C4HN7O3 (P21/c): calculated and measured properties

Volume. Calculations give 11.98 Å³/atom with r²SCAN+rVV10. In the lab it is 12.90 Å³/atom (298 K, diffraction).